Calculated properties

Crystal & Symmetry & System & Method & Remark & Result & expt. \\
\hline
Re3C & P-6m2 & - & r2SCAN & - & cell length a 2.829 angstrom; cell length c 7.122 angstrom; mass density 19.20 g/cc; average distance from each atom to its closest neighbor 2.288 angstrom; mean bond length at the C site for 6-fold coordination 2.146 angstrom & - \\
CdZnSSe & P3m1 & (0001)-plane biaxial strain: -1.6% & PBEsol & - & lowest zone-centre optic mode frequency (negative when imaginary) 25.61 cm⁻¹ & - \\
Nb2ZnC & P63/mmc & - & LDA & - & density of states within about 0.2 eV of the Fermi energy 0.389 states/eV per atom & - \\
Pb3SrNb2O9 & P-3m1 & with the lattice vectors of Ba3SrNb2O9 & HSE06 & - & calculated smallest direct gap 3.846 eV & - \\
In5GaAs3Bi3 & P3m1 & - & PET-MAD-S 1.6 (machine-learned potential) & - & Hill-averaged shear modulus G_H 20.23 GPa; Hill Young's modulus E_H 52.60 GPa; C11 72.09 GPa; C12 30.03 GPa; C13 27.22 GPa; C33 81.84 GPa & - \\
Ti2AlN & P63/mmc & (0001)-plane biaxial strain: +1% & PBEsol+DMFT & - & largest persistent d-electron local moment in the paramagnet 0.078 Bohr magnetons; largest instantaneous d-electron local moment 1.554 Bohr magnetons; ratio of the quasiparticle effective mass to the band mass 1.166 & - \\
MgSe & P21/m & at 1.5 GPa & LDA & - & cell volume per atom 22.0 Å^3/atom & - \\
Ba3STe2 & I4/mmm & - & PBEsol & - & bulk modulus 35 GPa & - \\
MoNi2Si2 & P4/mbm & - & PBEsol & - & cell volume per atom 11.8 Å^3/atom & - \\
Sc2TiCu3 & Cmmm & on the lattice of Sc2TiPd3 & HSE06 & - & calculated VBM–CBM gap 0.00 eV & - \\
Zr6RuIn2 & P-62m & - & r2SCAN & - & ΔE_f -0.37 eV/atom & - \\
β1-Cu3Al & Fm-3m & - & PBEsol & - & ΔE_f -0.18 eV/atom & Cu3Al (phase not stated): formation enthalpy = -16.8 kcal/mol (298 K) \\
MgLa2Y & P4mm & +1.6% equibiaxial strain in (001), other strain components zero & HSE06 & - & lowest zone-centre optic mode frequency (negative when imaginary) 64.48 cm⁻¹ & - \\
CaHfTiPt2 & I-4m2 & - & r2SCAN & - & calculated VBM–CBM gap 0.00 eV & - \\
Ag2GeSn & P4/mmm & - & HISS & doubtful & mean carrier speed at the Fermi energy 12.06 10⁵ m/s & - \\
La3SeS2 & P-3m1 & - & PBEsol & - & bulk resistivity at room temperature 19.2 μΩ·cm & - \\
Rb4HClBr2 & P2/m & under uniaxial strain of -2% in the [001] direction & HSE06 & - & cell length a 8.254 angstrom; unit-cell parameter b 4.762 angstrom; cell length c 8.071 angstrom; mass density 2.984 g/cc; average distance from each atom to its closest neighbor 3.271 angstrom; minimum first-shell distance around Cl 3.285 angstrom & - \\
wurtzite CdO & P63mc & +1% uniaxial strain along [1-100] & MACE-MPA-0 (machine-learned potential) & without LO-TO splitting & top zone-centre optical mode 417 cm⁻¹ & unstrained CdO (rocksalt, Fm-3m): highest zone-centre phonon = 262 cm⁻¹ (infrared measurements) \\
Ag3SO4F & P-43m & with the lattice vectors of Ag3SeO4F & HISS & - & calculated VBM–CBM gap 3.57 eV & - \\
MgScHf & I4mm & - & PBEsol & - & C13 47.31 GPa; C33 85.28 GPa; C44 56.22 GPa; unscreened plasma energy averaged over polarisation directions 2.818 eV; intraband plasma energy for polarisation parallel to the basal plane 3.093 eV; Drude plasma frequency for light polarized along c 2.168 eV & - \\
Li3Te2 & P-3m1 & - & HSE06 & - & ΔE_f -0.85 eV/atom & - \\
potassium cyanamide & C2/m & - & r2SCAN & - & static ε_r 6.4 & - \\
bismuth oxysulfide & P-3m1 & +2% equibiaxial strain in (0001), other strain components zero & DD-r²SCANH & - & calculated smallest direct gap 2.751 eV & - \\
Pt4Pb & I4/m & - & HSE12s & - & calculated VBM–CBM gap 0.00 eV & - \\